Calculated properties

Q: What does r2SCAN give for hexagonal Ba₂PtCuSb₂ in P6̄m2 (biaxial ε∥ = +3%, (0001) plane)?
A: The out-of-plane strain normal to (0001) is -2.039 %.

Q: What does OFR2 give for rhombohedral PbSi₇C₃Ge₅ in R3m (at 12 GPa)?
A: The mean density of states in a window of roughly ±0.4 eV centred on EF is 0.119 states/eV per atom.

Task: estimate the PBEsol+D3 result for orthorhombic calcium dichloride in Pnnm.
Answer: V/N 26.3 Å³/atom
Measurements on it find a volume of 28.09 Å³/atom (diffraction).

Q: What does r2SCAN give for rhombohedral LaYScAlO₆ in R3 (uniaxial strain ∥ [112̄0]: -0.5%)?
A: The V/N is 12.4 Å³/atom.

Task: estimate the r2SCAN result for monoclinic SbAsTe₃ in Pm (Pm site ordering, fraction of unlike pairs = 50%).
Answer: V/N 33.1 Å³/atom

Task: estimate the GLLB-SC result for tetragonal ordered K₀.₂₅Rb₀.₇₅LiTe in I4mm (biaxial ε∥ = -0.5%, (001) plane).
Answer: calculated lowest direct bandgap 4.750 eV

Task: estimate the r2SCAN result for orthorhombic ordered Mo₀.₅W₀.₅Co₂Ni in Cmmm (biaxial ε∥ = +2.4%, (010) plane).
Answer: V/N 11.6 Å³/atom

Q: What does HSE06 give for Zn4SSe3 in Amm2?
A: The calculated band-gap energy is 2.53 eV.

Q: What does sX-LDA give for C23H11F5O2S2 in P-1 (at 2 GPa)?
A: The calculated lowest direct bandgap is 1.689 eV.

Q: What does PBEsol give for MgHgZn2Te2Se2 in P1?
A: The ΔEf is -0.55 eV per atom.

Task: estimate the PBEsol result for rhombohedral MnAl₂HfO₆ in R3 (remark: not the ground state).
Answer: lowest ω_opt(Γ) (< 0 if imaginary) 148.6 cm^-1

Task: estimate the rev-vdW-DF2 result for trigonal AlAsSiS in P3m1 (biaxial ε∥ = +1%, (0001) plane).
Answer: me* 0.50 m0

Task: estimate the PBEsol result for rhombohedral Ba₂CoB₂O₆ in R3̄m.
Answer: V/N 12.1 Å³/atom

Task: estimate the r2SCAN+rVV10+SOC result for monoclinic C₄H₁₀F₄GeS₂ in P2₁/c (remark: doubtful).
Answer: me* 3.28 m0

Task: estimate the PBEsol result for orthorhombic MnPt₄Cu₃ in Pmmm.
Answer: ΔEf -0.21 eV per atom

Q: What does DD-r2SCANH give for monoclinic C₄H₄O₂ in P2₁ (at 0.5 GPa)?
A: The calculated lowest direct bandgap is 7.106 eV.

Q: What does r2SCAN give for cubic ordered Na₀.₂₅Li₀.₇₅TaO₃ in Im3̄ (remark: doubtful)?
A: The direction-averaged hole mass mh (harmonic mean) is 2.235 m0.

Task: estimate the r2SCAN+rVV10 result for orthorhombic TiNiSi₃ in Cmmm.
Answer: ΔEf -0.44 eV per atom

Task: estimate the HSE06 result for Sn2STe in Amm2 (on the lattice of Pb2STe).
Answer: calculated band-gap energy 0.39 eV

Q: What does HSE06 give for CaIrO3-type aluminium oxide (at 6 GPa)?
A: The calculated band-gap energy is 6.83 eV.
Experimentally, Al2O3 (hR10, R-3c) at ambient pressure has a band gap of 8.7 eV (ceramic, >99% purity).

Task: estimate the r2SCAN+D3(BJ) result for triclinic C₃F₆ in P1̄ (at 1 GPa).
Answer: V/N 11.4 Å³/atom

Task: estimate the PBEsol result for tetragonal Zn₃BN₃ in P4/mmm.
Answer: crystallographic density Dx 5.741 g cm⁻³, avg. NN distance rNN 1.744 Å, a-axis length 3.022 Å, c 7.884 Å and avg. 1NN shell distance (Zn site) 2.163 Å

Q: What does GW (G₀W₀@r2SCAN) give for orthorhombic C₅H₃Cl₂N in Fmm2?
A: The calculated lowest direct bandgap is 6.684 eV.

Q: What does PBEsol give for tetragonal MgYAg₂ in P4/mmm?
A: The mean density of states in a window of roughly ±0.2 eV centred on EF is 0.600 states/eV per atom, the avg. Fermi velocity vF is 5.532 10⁵ m/s, the VRH shear modulus G is 24.80 GPa, the E_VRH is 66.51 GPa, the elastic stiffness constant C11 is 80.93 GPa and the elastic stiffness constant C12 is 59.18 GPa.